DFT results

| Crystal | Space group | Case | Method | Remark | Result | experiment |
|---|---|---|---|---|---|---|
| ordered Mg<sub>0.75</sub>Cd<sub>0.25</sub>O | P-43m | - | RPBE | - | electron effective mass 0.28 m_0 | - |
| SbI<sub>3</sub>Cl<sub>8</sub> | P-1 | - | HSE06@PBE | - | computed maximum bandgap in the neighbourhood of the Fermi energy 2.066 eV; computed electronic gap between occupied and empty levels 2.066 eV | - |
| ZrMo<sub>3</sub>Te<sub>8</sub> | Pm | Fe dopant on a Mo site (site 2 of 3), 1 in 6 | DFT-r2SCAN | doubtful: it includes the strain energy of another functional's geometry | substitutional energy 1.07 eV | - |
| rock-salt lithium chloride | Fm-3m | (110) face, 7.2 Å film | HSE06@PBE | - | computed minimum vertical band gap 6.387 eV | bulk LiCl (NaCl structure, Fm-3m): band gap 9.4 eV |
| Ni<sub>2</sub>GaAs | Pmc2<sub>1</sub> | (010) face, 11.4 Å film | DFT-PBEsol | - | surface energy σ 1.56 J/m² | - |
| scandium aluminate | R3c | - | rigid-ion Morse (force field) | - | bulk modulus B<sub>0</sub> 211 GPa | ScAlO3 (orthorhombic perovskite, Pnma): bulk modulus 232 GPa (298 K) |
| TaAsCl | R3m | sheet, 3 layers | rev-vdW-DF2 | - | cleavage energy E<sub>cl</sub> 0.46 J/m² | - |
| ordered Ga<sub>0.5</sub>Al<sub>0.5</sub>As | Cm | (010) face, 4.0 Å film | HSE06@PBE | - | electron affinity χ 3.45 eV | - |
| body-centered cubic lithium | - | neutral Li interstitial, 54-atom cell | DFT-PBEsol | - | largest host-atom relaxation distance 1.021 Å | - |
| rock-salt yttrium nitride | - | (001) face, 7.3 Å film | HSE06@PBE | - | electron affinity χ 2.45 eV | - |
| Pb<sub>7</sub>S<sub>6</sub>Se | C2/m | neutral Pb vacancy (site 4 of 4), 28-atom cell, from the pure elements | PET-OMAD-S (machine-learned potential) | - | formation enthalpy 1.85 eV | - |
| Bh CoPt | - | (11-20) face, 8.0 Å film | DFT-PBEsol | - | average nearest-neighbor distance ⟨d<sub>NN</sub>⟩ 2.465 Å; slab thickness between the outermost nuclei 6.727 Å; shortest interatomic contact 2.384 Å | - |
| Hf3Zr2S10 | C2/m | sheet, 2 layers | RPBE | - | electron affinity χ 5.27 eV | - |
| WVO<sub>4</sub> | Cmmm | (010) face, 3.4 Å film | DFT-PBE | - | net magnetic moment μ 0.43 μ_B/atom | - |
| MnP-type PdSi | Pnma | - | DFT-PBE | - | average volume per atom 15.1 Å3/atom | volume 14.51 Å³/atom (diffraction) |
| AlIn4GaSe6 | - | sheet | DFT-PBE | doubtful: the cell and its end members may not have kept one structure | alloy formation energy referenced to the corresponding AlGa<sub>5</sub>Se<sub>6</sub> and AlIn<sub>5</sub>Se<sub>6</sub> sheets -0.851 meV/atom | - |
| zinc-blende ZnS | - | (110) face, 11.4 Å film | DFT (LDA) | - | VBM depth below vacuum 6.25 eV | ionisation energy 7.5 eV ((110) face, photoemission) |
| FeCo<sub>2</sub>Si<sub>6</sub> | P-3m1 | (10-10) face, 13.0 Å film | WC | doubtful | work function 4.67 eV | - |
| KF | Fm-3m | (001) surface, 21.2 Å film | revTPSS | - | electron affinity χ 0.55 eV | - |
| La3TiAl2O9 | P-3m1 | - | DFT-PBE | doubtful | N(E) within ~0.4 eV of E<sub>F</sub> 0.276 states/eV per atom; spin polarisation in the vicinity of the Fermi level 61.87 % | - |
| Na4SSe | P4/mmm | - | DFT-PBEsol | - | average volume per atom 24.3 Å3/atom | - |
| Ga2Al2P3N | Fmm2 | - | DFT-PBE | - | average bond length from N to its 4 closest atoms 1.996 Å | - |
| ordered Sn<sub>0.5</sub>Ge<sub>0.5</sub>S | Cm | (010) face, 5.9 Å film | vdW-DF2 | - | computed bandgap 0.76 eV | - |
| TaSiC<sub>2</sub> | P3m1 | (11-20) face, 9.6 Å film | DFT-PBE | doubtful: it includes the strain energy of another functional's geometry | surface energy σ 1.96 J/m² | - |
| MgTe | P63mc | (10-10) surface, 11.8 Å film | PBE+D3 | - | electron affinity χ 3.84 eV | - |
| TaTiSi2 | - | (010) film, about 10 Å thick (on the ordered crystal's own axes) | DFT-PBEsol | - | work function 4.24 eV | - |
| ordered Ge<sub>1.5</sub>Si<sub>1.5</sub>N<sub>4</sub> | Pm | - | HSE06@PBE | - | computed bandgap 4.88 eV | - |
| TiPtNiAl<sub>3</sub> | Amm2 | - | DFT-PBEsol | - | average volume per atom 13.9 Å3/atom | - |
| GeScSbSe4 | R3m | sheet, 2 layers | PBE+D3(BJ) | - | average nearest-neighbor distance ⟨d<sub>NN</sub>⟩ 2.673 Å; distance between the outermost atomic planes 22.69 Å; average spacing between neighboring layers 12.79 Å | - |
| alpha-germanium selenide | Pnma | nanosheet, 1 layer | rev-vdW-DF2 | - | average nearest-neighbor distance ⟨d<sub>NN</sub>⟩ 2.544 Å; distance between the outermost atomic planes 2.586 Å; unit cell dimension a 3.954 Å; lattice parameter b 4.253 Å | - |
| Sr<sub>2</sub>CN<sub>2</sub>Cl<sub>2</sub> | C2/m | - | revPBE | - | computed minimum vertical band gap 4.850 eV | - |
| K<sub>2</sub>MnS<sub>2</sub> | Ibam | As dopant on a S site, 25% As | DFT-r2SCAN | not the ground state | total spin moment per cell 9 μ_B; maximum local spin moment 4.068 μ_B | - |